Crystal, Space group, Case, measured, Method, Remark, Result
BaMn2As2O, "P4/mmm, #123", -, -, AM05, -, net magnetic moment 1.07 μB/atom
AgHfVO5, "C2/c, #15", -, -, HSE06, -, formation energy -2.51 eV/atom
HfPbGe2O8, "Cmmm, #65", -, -, r²SCAN, -, volume 11.3 Å³/atom
SrO2, Cmcm, -, SrO2 (I4/mmm): volume 13.76 Å³/atom (diffraction), BEEF-vdW, -, volume 18.0 Å³/atom
LaPtBi2, "P4/nmm, #129", -, -, PBEsol, -, density of states within about 0.2 eV of the Fermi level 0.673 states/eV per atom
CsHSe, "R3m, #160", -, -, r²SCAN, -, elastic Debye temperature 108.6 K
MoRu2Co, "P4/mmm, #123", -, -, LDA, -, volume 12.7 Å³/atom
L12 TaIr3, Pm-3m, at 6 GPa, -, HSE06, -, density of states within about 0.2 eV of the Fermi level 0.211 states/eV per atom; mean Fermi velocity 8.635 10⁵ m/s
NbCo2B2, "Fmmm, #69", -, -, optB86b-vdW, -, density of states within about 0.4 eV of the Fermi level 0.652 states/eV per atom
L10 NbIr, -, +1.6% biaxial strain in the (110) plane, "unstrained NbIr (L1_0, P4/mmm): density 15.2 g/cm³; unstrained NbIr (P4/mmm): a = 2.85, c = 3.861 Å (diffraction)", r²SCAN, -, lattice constant a 2.854 Å; lattice constant c 3.933 Å; density 14.79 g/cm³; mean distance to the nearest neighbour 2.790 Å; shortest distance from Nb to its first shell of neighbours 2.790 Å; longest distance from Nb to its first shell of neighbours 2.854 Å
SnSiC, "P-3m1, #164", on the lattice of GeSiC, -, HSE06, without LO-TO splitting, highest zone-center phonon frequency 1036 cm-1
Li2Cu, P4/mmm, on the lattice of Ag2Cu, -, r²SCAN-L, -, density of states within about 0.2 eV of the Fermi level 0.380 states/eV per atom
InGaAl4N3P3, "Cm, #8", -, -, r²SCAN0+SOC, -, volume 15.6 Å³/atom
TaPt2Ag, "I4/mmm, #139", -, -, PBEsol, -, phonon-limited resistivity at 300 K 28.1 μΩ cm
Ag2Ga2S3Te, "P3m1, #156", at 1 GPa, -, optB88-vdW, -, density of states within about 0.2 eV of the Fermi level 0.319 states/eV per atom
SrBe2P2, P-3m1, -, -, MS2, -, volume 17.3 Å³/atom
Sc2Mn2NiRh3, Fmmm, -, -, SevenNet-0 (machine-learned potential), -, bulk modulus 134 GPa
HfNi2Ge, P63/mmc, -, -, GAM, -, volume 14.2 Å³/atom
B3AlP3As, "Amm2, #38", at 3 GPa, -, r²SCAN, -, volume 14.1 Å³/atom
Mg2Hg4Te5Se, "Cm, #8", -, -, PET-OMat-S (machine-learned potential), -, bulk modulus 34 GPa
Ti4LiCu, "Cmmm, #65", -, -, HSE06, -, computed band gap 0.00 eV
silver lanthanum molybdate (LaAgMo2O8), "I-4, #82", +3% biaxial strain in the (001) plane, -, PBEsol, -, lowest optical phonon at the zone centre (negative if imaginary) 60.85 cm⁻¹; mean electronic relative permittivity 4.901; long-wavelength refractive index (mean over directions) 2.214; birefringence (extraordinary less ordinary index) -0.029
Co4AlSi3, Im-3m, -, -, r²SCAN+rVV10, -, density of states within about 0.4 eV of the Fermi level 0.157 states/eV per atom; spin polarisation near the Fermi level 48.85 %; largest spin moment on one atom 0.879 μB; energy of mixing from CoSi and CoAl in the Pm-3m structure -77.08 meV/atom
CuPdAs, "P4/nmm, #129", -, -, PET-MAD-S 1.6 (machine-learned potential), -, volume 14.9 Å³/atom
Zn3TeO2, "Cmc21, #36", -, -, r²SCAN, -, density 6.216 g/cm³; mean distance to the nearest neighbour 2.109 Å; lattice constant a 10.85 Å; lattice constant b 6.099 Å; lattice constant c 5.745 Å; mean distance from O to its 4 nearest neighbours 2.010 Å
TiIrRhIn, "I-4m2, #119", -, -, HSE06, -, bulk modulus 219 GPa
CaGa2SiN4, "I-42m, #121", -, -, r²SCAN-L, -, volume 11.8 Å³/atom
ZrTaRu2, "Fm-3m, #225", -, -, HSE06, -, computed band gap 0.00 eV
Sr2Cd2In6O12Te, Fmm2, -, -, r²SCAN+D3(BJ)-ATM, doubtful, mean electronic relative permittivity 3.695; long-wavelength refractive index (mean over directions) 1.922
ScCu4Al, F-43m, -, -, r²SCAN, doubtful, electron-phonon coupling constant λ 0.091; electrons' mean free path at 300 K 27.16 nm
MgZrIrNi, F-43m, -, -, r²SCAN-L, -, density of states within about 0.2 eV of the Fermi level 0.618 states/eV per atom; mean Fermi velocity 4.742 10⁵ m/s
BaZnAl3, "I-4m2, #119", -, -, PBEsol, without LO-TO splitting, highest zone-center phonon frequency 311 cm-1